Calculated properties

compound; space group; functional; volume [Å³/atom]; lab value
TiAl₇; P4/mmm; DFT (r2SCAN); 16; -
ordered Cd₀.₅Zn₀.₅S; I4̄2d; r²SCAN+rVV10; 22; -
PtZn₂Si; I4₁/amd; r²SCANh; 25; -
Sc5Se4; R-3m; DFT-PBEsol; 21; -
TiSn₂O₆; P4₂/mnm; DFT (r2SCAN); 12; -
Y₆IrO₁₂; R3̄; DFT (r2SCAN); 13; -
spinel Co3Se4; Fd-3m; DFT (r2SCAN); 18; Co3Se4 (C2/m): volume 16.40 Å³/atom (diffraction)
In₄S₅; I4/m; DFT (r2SCAN); 22; -